DFT results

When InGaSe2 in P-3m1 is calculated with LDA, the volume is 26.0 Å3/atom. When HfPtSi in F4̄3m, #216 is calculated with r2SCAN, the volume is 18.7 Å3/atom. In the lab, HfPtSi (Pnma) shows a volume of 15.91 Å³/atom (diffraction). When Ga₄As₃Sb in Amm2, #38 is calculated with PET-MAD-S 1.6+D3(BJ) (machine-learned potential), the volume is 23.9 Å3/atom. We ran MACE-MPA-0 (machine-learned potential) on GeSiO4 in P21 (-0.8% biaxial strain in the (001) plane) and found that its volume is 15.6 Å3/atom. When Al₄SbP₃ in P4̄3m, #215 is calculated with GFN1-xTB (tight binding), the volume is 22.1 Å3/atom. When Fe3Bi4O6F6 in I-43m is calculated with PBE+U, the volume is 16.2 Å3/atom. When indium gallium zinc oxide in R3m, #160 (-3% uniaxial strain along [0001]) is calculated with r2SCAN, the volume is 11.5 Å3/atom. We ran PBE+D3(BJ) on Al₃B₅N₈ in P3m1, #156 and found that its volume is 10.0 Å3/atom. When YIn₃N₄ in C2/m, #12 is calculated with SevenNet-l3i5+D3(BJ) (machine-learned potential), the volume is 13.2 Å3/atom. We ran LDA+U on SrCaTi2O6 in P4/mmm and found that its volume is 11.3 Å3/atom. We ran PBEsol on Mg₃HgSe₄ in Pm, #6 and found that its volume is 26.8 Å3/atom. When Sn3SiO8 in P2/m (at 10 GPa) is calculated with rigid-ion Morse (force field), the volume is 10.6 Å3/atom. When anhydrous zinc sulfate in Pnma, #62 (+0.8% uniaxial strain along [010]) is calculated with PBEsol, the volume is 11.5 Å3/atom. As measured, unstrained ZnSO4 (Pnma) has a volume of 11.55 Å³/atom (diffraction). When TaNbN₂ in P6̄m2, #187 is calculated with PET-OMAD-S (machine-learned potential), the volume is 10.4 Å3/atom. We ran PBEsol on titania in P3₁21, #152 (-1% biaxial strain in the (0001) plane) and found that its volume is 19.6 Å3/atom. In experiments on unstrained TiO2 (P42/mnm), the volume is 10.38 Å³/atom (diffraction). When HfTa₂NbO₈ in Imm2, #44 (-3% uniaxial strain along [010]) is calculated with PBE, the volume is 12.0 Å3/atom.